With r2SCAN, we obtain for ScP in P63/mmc an atomic volume of 19.5 Å³ per atom. As measured, ScP (Fm-3m) has a volume of 18.74 Å³/atom (diffraction).
With MACE-MPA-0 (machine-learned potential), we obtain for Gd2CoAl4Sn2 in I4/mmm, #139 a G_Hill of 49.76 GPa, a Hill-averaged Young's modulus of 124.2 GPa, an elastic stiffness coefficient c11 of 149.7 GPa, an elastic stiffness coefficient c12 of 53.44 GPa, an elastic stiffness coefficient c13 of 41.76 GPa and an elastic stiffness coefficient c33 of 167.0 GPa.
With PBEsol, we obtain for Cu3PtZn in C2/c an atomic volume of 12.5 Å³ per atom.
Calculations on MgHg2S3 in Cm (Cm order) with DD-PBE0 yield a computed Eg of 1.10 eV.
Calculations on ZrPt2S2Se4 in Cm, #8 with HSE06+D3 yield a computed lowest direct band-gap energy E_dir of 1.550 eV.
Calculations on Ge2Cu3ZnO6 in P4mm, #99 (lattice fixed to that of Ge2Sn3ZnO6) with LDA (remark: doubtful) yield a net magnetization of 0.04 μB per atom.
Calculations on ordered PbGe0.4Sn0.6 in Imm2, #44 (+1% biaxial strain parallel to (010)) with r2SCAN yield an atomic volume of 36.3 Å³ per atom.
Calculations on Li3In in I4/mmm, #139 with r2SCAN (remark: doubtful) yield an average nearest-neighbor distance ⟨dNN⟩ of 2.876 Å.
With HSE12s, we obtain for Zr2CoNiSi2 in C2/m, #12 (+0.75% [100] uniaxial strain) an atomic volume of 14.6 Å³ per atom.
With HSE06, we obtain for MgAg2MnO4 in P2/m, #10 (-0.75% biaxial strain parallel to (001)) a net magnetization of 0.38 μB per atom.
Calculations on Hf3Co2Ga3 in P-62m, #189 with r2SCAN yield a DOS within ~0.2 eV of EF of 0.483 states/eV per atom.
With vdW-DF-C09, we obtain for TaW3Se8 in P-6m2, #187 (remark: doubtful: it includes the strain energy of another functional's geometry) a formation energy from the elements of -0.57 eV atom⁻¹.
With HSE06, we obtain for beta-molybdenum disilicide in P6222, #180 (-0.5% [11-20] uniaxial strain) a strong-absorption onset (α = 10 μm⁻¹) of 1.698 eV, a R at 589 nm of 50.76 %, a refractive index at 589 nm of 5.695, an Im(ñ) at 589 nm of 1.199, a refractive index at 193 nm of 3.228 and an Im(ñ) at 193 nm of 3.453. When unstrained MoSi2 (C11b, I4/mmm) is measured, the refractive index is 4.778 (single crystal, at 1239.8 nm, in the basal plane, ellipsometry).
Calculations on cesium lead trifluoride in R3c, #161 with PBEsol yield a formation energy from the elements of -2.52 eV atom⁻¹.
With PBEsol, we obtain for Hf2MoCo6Al3 in P4/mmm, #123 (+2.4% biaxial strain parallel to (001)) (remark: doubtful) an E_strain of 11.98 meV per atom.
Calculations on VSiO2 in R-3m with r2SCAN+rVV10 yield a DOS within ~0.2 eV of EF of 0.627 states/eV per atom and a mean Fermi velocity ⟨vF⟩ of 3.655 10⁵ m/s.